| Crystal | Symmetry | Case | Functional | Result | experiment |
|---|---|---|---|---|---|
| Ni3Sn2Sb2 | C2/m | (110) surface, 11.3 Å film | PBE | vacuum work function 4.32 eV | - |
| (010)-oriented Nb2GeS surface | #44 | 6.9 Å thick film | PBEsol | N(E) within ~0.2 eV of E_F 0.496 states/eV per atom | - |
| zincblende BP | - | - | PBE | a 4.545 Å; density 2.955 g/cc; mean nearest-neighbour distance 1.968 Å; shortest interatomic contact 1.968 Å | a = 4.538 Å (sphalerite, 298 K, low-temperature form), density 2.97 g/cm³ (sphalerite, theoretical (X-ray) density) |
| Cs2PtCl6 | #225 | substitutional Se on the Cl site, 1 out of 24 | LDA | calculated max. energy gap near E_F 0.873 eV; calculated E_gap (HOMO-LUMO) 0.000 eV | undoped Cs2PtCl6 (Fm-3m): optical gap 2.16 eV (powder) |
| Be5Sc | #191 | neutral N at an interstitial site, 36-atom simulation cell, Sc-rich chemical potentials | SevenNet-0 (machine-learned potential) | defect formation enthalpy ΔH_f -0.81 eV | - |
| ZrWN2O2 | #7 | - | PBE | E_form -1.70 eV per atom | - |
| (11-20)-oriented wurtzite GaP surface | - | 7.7 Å thick film | LDA | electron affinity χ 3.99 eV | GaP (cubic, F-43m): electron affinity 3.8 eV |
| Cd2SeTe | P3m1 | (11-20) surface, 8.9 Å film | r²SCAN | mean nearest-neighbour distance 2.661 Å; vertical distance between the film's topmost and bottommost nuclei 7.523 Å; shortest interatomic contact 2.585 Å | - |
| HfScGaAl | #74 | - | PW91 | N(E) within ~0.4 eV of E_F 0.794 states/eV per atom | - |
| Al5PAs3Sb | #8 | - | PBEsol | longitudinal acoustic velocity (polycrystalline average) 5.779 km s⁻¹; transverse elastic wave velocity in the polycrystal 3.237 km s⁻¹; θ_D from elastic constants 374.4 K | - |
| (11-20)-oriented GaAlPSb surface | #160 | 8.2 Å thick film | PBEsol | E_surf 0.61 J/m^2 | - |
| (110)-oriented chalcopyrite ZnGeP2 surface | - | 5.8 Å thick film | PBE | valence band maximum below the vacuum level 5.35 eV | - |
| TaWMo | #107 | - | PBEsol | E_form -0.15 eV per atom | - |
| Ta4C3P | Pm-3m | - | PET-OMat-S (machine-learned potential) | volume 12.6 Å^3/atom | - |
| ZnCdTe2 | Pmc21 | - | MACE-MPA-0 (machine-learned potential) | volume 33.2 Å^3/atom | - |
| V3CrO8 | #65 | - | PBEsol | a 6.369 Å; cell parameter along the b axis 6.394 Å; unit-cell parameter c 5.632 Å | - |